* laitakarite (Bi4Se3) [R-3m], -4.5% uniaxial strain along [1-100], other dimensions held: HSE06+D3(BJ) calculated band gap 0.00 eV
* magnesium sulphate [I-4]: rev-vdW-DF2 calculated band gap 5.41 eV
* GeSnS2Se2 [Pm], on the lattice of HfSnS2Se2: hybrid DFT (HSE06) calculated band gap 1.16 eV
* Fe2Ga2S5 [P-3m1], -1.2% uniaxial strain along [11-20]: hybrid DFT (HSE06) (remark: not the ground state) calculated band gap 1.61 eV
* Ca3Ag [Pm-3m]: vdW-DF3-opt1 calculated band gap 0.00 eV
* AlGaV2O8 [Cm]: AM05 calculated band gap 2.20 eV
* Ba2BiNbO6 [R-3]: hybrid DFT (HSE06) calculated band gap 3.17 eV; vs measured: Ba2BiNbO6 (double perovskite, R-3): band gap = 2.8 eV (film, 300 K, UV-vis-NIR absorption)
* calcium indium oxide [Fd-3m], -1.2% biaxial strain in the (001) plane: DFT (r2SCAN) calculated band gap 2.63 eV; vs measured: unstrained CaIn2O4 (orthorhombic, Pnma): band gap = 3.88 eV (powder, diffuse reflectance)